DFT results

A N_O center in Ag2MgHfO4 [P2/m, no. 10] was studied in the study of a defect (r2SCAN, against HSE06's band edges), where its defect formation energy for a midgap Fermi level, minimized over the allowed atomic chemical potentials equals 4.83 eV. CuBe3AlO5 [R-3m] was studied in r2SCAN, where its modulus of rigidity (G) equals 126 GPa and its Young's modulus equals 314 GPa. Within r2SCAN, La3GdW6O24 [P1, no. 1] is found to have a modulus of rigidity (G) of 25 GPa and a Young's modulus of 66 GPa. Within PBEsol, Ti2Al5Ge [Cmmm, no. 65] is found to have an average formation energy E_f for a vacancy set of 1.70 eV. Within r2SCAN+rVV10, the (11-23) surface of KW3Te3 [R-3] is found to have a WF of 4.2 eV. CuMgHgInS4 [I-4, no. 82] was studied in HSE06, where its net magnetization equals 0.0 μ_B/atom. magnesium fluoride [Pnma, no. 62] was studied in r2SCAN+rVV10, where its mean atomic volume equals 11 Å³/atom. In experiments on MgF2 (P42/mnm), the volume is 10.73 Å³/atom (diffraction). Within r2SCAN+rVV10, K3Na3Bi7Te14 [R-3] is found to have a calculated VBM–CBM gap of 0.0 eV. Within r2SCAN+rVV10, alpha-Ti2Be17 is found to have a mean atomic volume of 9 Å³/atom. KPb5ScO12 [C2/m] was studied in r2SCAN, where its E_form equals -1.4 eV/atom. Within r2SCAN, a CsNiRhGe2(001) slab [I-4m2, no. 119] (slab: large) is found to have an adsorption energy E_ads of H at the r2SCAN level of 0.13 eV, a CO adsorption energy (r2SCAN) of -0.35 eV and a difference in adsorption energy (H minus CO) at the r2SCAN level of 0.48 eV. Within HSE06, ruthenium(VIII) oxide [C2/c, no. 15] is found to have a calculated minimum direct band gap of 3.57 eV and a calculated E_gap with SO coupling of 3.51 eV. Within r2SCAN, NiRu3Os6Cu6Zn2H2 [P3m1, no. 156] is found to have a ρ of 13.89 g/cm^3, a decomposition energy ΔE_d (compound minus competing phases) of 84 meV/atom, a cohesive energy per atom of 5.12 eV/atom and a total DOS at the Fermi energy of 0.48 per eV per atom. Within r2SCAN, an Y2SnSb(10-14) slab [R-3m, no. 166] is found to have a WF of 4.2 eV. Within HSE06, MnInGa2O6 [P-1] is found to have a net magnetization of 0.0 μ_B/atom. Within PBEsol, V8Si3Te7 [Amm2] is found to have an E_form of -0.4 eV/atom.